NaH<sub>2</sub>N (C2, monoclinic) | PBEsol | volume: 10.0 Å^3/atom; vs expt.: NaH2N (Fddd): volume = 11.79 Å³/atom (diffraction)
In<sub>7</sub>P<sub>2</sub>As<sub>3</sub>Sb<sub>2</sub> (R3m, rhombohedral) | HISS | volume: 28.8 Å^3/atom
Ru<sub>2</sub>PtNi (Cmmm, orthorhombic) | PBEsol | volume: 13.2 Å^3/atom
HfSnSe<sub>2</sub>Te<sub>2</sub> (P-3m1, trigonal), uniaxially strained by -2.4% along [0001] | HSE06+D3(BJ) | volume: 25.9 Å^3/atom
BeZn2SeTe2 (Imm2) | r2SCAN-L | volume: 24.5 Å^3/atom
ScPd<sub>4</sub>InGa<sub>2</sub> (P4/mmm, tetragonal) | r2SCAN+D3(BJ)-ATM | volume: 15.8 Å^3/atom
Ag<sub>3</sub>PS<sub>4</sub> (I-42m, tetragonal) | SevenNet-0 (machine-learned potential) | volume: 22.3 Å^3/atom; vs expt.: Ag3PS4 (Pmn21): volume = 21.32 Å³/atom (diffraction)
3C-SiC (F-43m) | HSE12s | volume: 10.2 Å^3/atom; vs expt.: volume = 10.35 Å³/atom (diffraction)